DFT results

With PET-OMAD-S (machine-learned potential), we obtain for AlN [P42/mnm] (remark: without LO-TO splitting) a highest phonon wavenumber at q = 0 (without LO–TO splitting) of 794 cm^-1. In experiments on AlN (F-43m), the highest zone-centre phonon is 646 cm⁻¹ (film, infrared spectroscopic ellipsometry).
With r2SCAN, we obtain for CN [Pnnm] (-4.5% biaxial strain in the (010) plane) (remark: without LO-TO splitting) a highest phonon wavenumber at q = 0 (without LO–TO splitting) of 1492 cm^-1. When unstrained CN (Pbca) is measured, the highest zone-centre phonon is 2340 cm⁻¹ (20 K, Raman spectroscopy).
Calculations on ordered Rb₀.₅K₀.₅AgTe [No. 164] with PBEsol (remark: without LO-TO splitting) yield a highest phonon wavenumber at q = 0 (without LO–TO splitting) of 145 cm^-1.
With HSE06, we obtain for GdIr₃Pt₂ [No. 191] (remark: without LO-TO splitting) a highest phonon wavenumber at q = 0 (without LO–TO splitting) of 227 cm^-1.
With HSE06, we obtain for ordered Mg₀.₄Zn₀.₆S₀.₂Se₀.₈ [No. 160] (+0.8% biaxial strain parallel to (101̄0)) (remark: without LO-TO splitting) a highest phonon wavenumber at q = 0 (without LO–TO splitting) of 333 cm^-1.
Calculations on ZrSn₂S₂Se₄ [No. 156] (uniaxial strain ∥ [0001]: -1.2%) with rVV10 (remark: without LO-TO splitting) yield a highest phonon wavenumber at q = 0 (without LO–TO splitting) of 294 cm^-1.
With PBEsol, we obtain for NbNi₄ [No. 87] (remark: without LO-TO splitting) a highest phonon wavenumber at q = 0 (without LO–TO splitting) of 248 cm^-1.
With HSE06, we obtain for Pt₃Ag₂ [No. 164] (remark: without LO-TO splitting) a highest phonon wavenumber at q = 0 (without LO–TO splitting) of 174 cm^-1.
With PET-OMat-S (machine-learned potential), we obtain for CsNaCdTe₂ [No. 119] (remark: without LO-TO splitting) a highest phonon wavenumber at q = 0 (without LO–TO splitting) of 195 cm^-1.
Calculations on Sc₅Co₄Ni [No. 123] with PET-OMat-S (machine-learned potential) (remark: without LO-TO splitting) yield a highest phonon wavenumber at q = 0 (without LO–TO splitting) of 305 cm^-1.
With MACE-MPA-0 (machine-learned potential), we obtain for AgGeSb [No. 186] (remark: without LO-TO splitting) a highest phonon wavenumber at q = 0 (without LO–TO splitting) of 139 cm^-1.
With r2SCAN, we obtain for SnHg₂ZnTe₄ [No. 160] (remark: without LO-TO splitting) a highest phonon wavenumber at q = 0 (without LO–TO splitting) of 162 cm^-1.
With HSE06, we obtain for LaIrZn [No. 187] (uniaxial strain ∥ [11̄00]: +0.8%) (remark: without LO-TO splitting) a highest phonon wavenumber at q = 0 (without LO–TO splitting) of 216 cm^-1.
Calculations on BaAs₃ [No. 12] (+1.6% biaxial strain parallel to (001), zero out-of-plane strain) with r2SCAN (remark: without LO-TO splitting) yield a highest phonon wavenumber at q = 0 (without LO–TO splitting) of 247 cm^-1.
Calculations on RaMgPH [No. 156] (lattice parameters set to RaMgAsH values) with PET-MAD-S 1.6 (machine-learned potential) (remark: without LO-TO splitting) yield a highest phonon wavenumber at q = 0 (without LO–TO splitting) of 1002 cm^-1.
Calculations on Tl₂BaPtO₄ [No. 119] with PBEsol (remark: without LO-TO splitting) yield a highest phonon wavenumber at q = 0 (without LO–TO splitting) of 611 cm^-1.
Calculations on SnSi₅C₆ [No. 156] with PET-OMat-S+D3(BJ) (machine-learned potential) (remark: without LO-TO splitting) yield a highest phonon wavenumber at q = 0 (without LO–TO splitting) of 941 cm^-1.
With r2SCAN, we obtain for ordered ZnS₀.₅Se₀.₅ [No. 141] (2 GPa) (remark: without LO-TO splitting) a highest phonon wavenumber at q = 0 (without LO–TO splitting) of 272 cm^-1.
Calculations on 1T-palladium diselenide (uniaxial strain ∥ [0001]: +2%) with rev-vdW-DF2 (remark: without LO-TO splitting) yield a highest phonon wavenumber at q = 0 (without LO–TO splitting) of 221 cm^-1. Experiment gives unstrained PdSe2 (orthorhombic puckered pentagonal layered, Pbca) a highest zone-centre phonon of 271.5 cm⁻¹ (300 K, Raman).
With vdW-DF-cx, we obtain for ZrGeO4 [Cmmm] (remark: without LO-TO splitting) a highest phonon wavenumber at q = 0 (without LO–TO splitting) of 772 cm^-1. When ZrGeO4 (I41/a) is measured, the highest zone-centre phonon is 802 cm⁻¹ (powder, Raman spectroscopy).
Calculations on BaAgIn2Ge [Imm2] with HSE06 (remark: without LO-TO splitting) yield a highest phonon wavenumber at q = 0 (without LO–TO splitting) of 186 cm^-1.
Calculations on MgSe [P42/mnm] with PET-OMat-S (machine-learned potential) (remark: without LO-TO splitting) yield a highest phonon wavenumber at q = 0 (without LO–TO splitting) of 302 cm^-1.
With rVV10, we obtain for PbAs₂Te₄ [No. 166] (lattice parameters set to GeAs₂Te₄ values) (remark: without LO-TO splitting) a highest phonon wavenumber at q = 0 (without LO–TO splitting) of 184 cm^-1.
Calculations on Ba₂TiS₂Te₂ [No. 139] with PET-OMat-S (machine-learned potential) (remark: without LO-TO splitting) yield a highest phonon wavenumber at q = 0 (without LO–TO splitting) of 237 cm^-1.
Calculations on C15 NbCr2 [Fd-3m] (+1.5% biaxial strain in the (001) plane) with PBEsol (remark: without LO-TO splitting) yield a highest phonon wavenumber at q = 0 (without LO–TO splitting) of 408 cm^-1.
With PBEsol, we obtain for dinickel orthosilicate spinel (-0.8% biaxial strain parallel to (110)) (remark: without LO-TO splitting) a highest phonon wavenumber at q = 0 (without LO–TO splitting) of 806 cm^-1. As measured, unstrained Ni2SiO4 (spinel, Fd-3m) has a highest zone-centre phonon of 849 cm⁻¹ (Raman).
Calculations on Na₂Li₂SrP₂ [No. 166] with PET-OMAD-S (machine-learned potential) (remark: without LO-TO splitting) yield a highest phonon wavenumber at q = 0 (without LO–TO splitting) of 378 cm^-1.
Calculations on Cs2RbMg3H9 [R-3m] with LC-ωPBE (remark: without LO-TO splitting) yield a highest phonon wavenumber at q = 0 (without LO–TO splitting) of 1295 cm^-1.
Calculations on β-trilithium nitride with PBEsol (remark: without LO-TO splitting) yield a highest phonon wavenumber at q = 0 (without LO–TO splitting) of 617 cm^-1.
Calculations on TaNb₂MoP₄ [No. 25] with PBEsol (remark: without LO-TO splitting) yield a highest phonon wavenumber at q = 0 (without LO–TO splitting) of 413 cm^-1.
Calculations on Mg₂ZrO₄ [No. 12] with r2SCAN (remark: without LO-TO splitting) yield a highest phonon wavenumber at q = 0 (without LO–TO splitting) of 726 cm^-1.
With PBEsol, we obtain for Si5GeSn4 [R3m] (remark: without LO-TO splitting) a highest phonon wavenumber at q = 0 (without LO–TO splitting) of 450 cm^-1.